According to DFT-PBEsol, monoclinic SnMnNa₂STe₃ in Cm, #8 (remark: without LO-TO splitting) has a highest-frequency Γ mode without LO–TO splitting of 308 cm^-1.
According to DFT-r2SCAN, Sr3SSe2 in Immm (remark: without LO-TO splitting) has a highest-frequency Γ mode without LO–TO splitting of 204 cm^-1.
At the DFT-PBEsol level, triclinic Ag₂BaGeSSe₃ in P1, #1 (remark: without LO-TO splitting) shows a highest-frequency Γ mode without LO–TO splitting of 361 cm^-1.
According to SevenNet-0 (machine-learned potential), rhombohedral CuAgF₆ in R3̄, #148 (+2.4% biaxial strain parallel to (112̄0)) (remark: without LO-TO splitting) has a highest-frequency Γ mode without LO–TO splitting of 412 cm^-1.
According to DFT-HSE06, MgScSi2 in P4/mmm (remark: without LO-TO splitting) has a highest-frequency Γ mode without LO–TO splitting of 326 cm^-1.
At the MACE-MPA-0 (machine-learned potential) level, trigonal Ga₃AlN₂P₂ in P3m1, #156 (remark: without LO-TO splitting) shows a highest-frequency Γ mode without LO–TO splitting of 512 cm^-1.
At the DFT-PBEsol level, RuPt in P4/mmm (remark: without LO-TO splitting) shows a highest-frequency Γ mode without LO–TO splitting of 212 cm^-1.
At the DFT-r2SCAN level, orthorhombic CsGeBr₃ in Pnma, #62 (remark: without LO-TO splitting) shows a highest-frequency Γ mode without LO–TO splitting of 211 cm^-1. Measurements on CsGeBr3 (R3m) find a highest zone-centre phonon of 160 cm⁻¹ (powder, unpolarised Raman).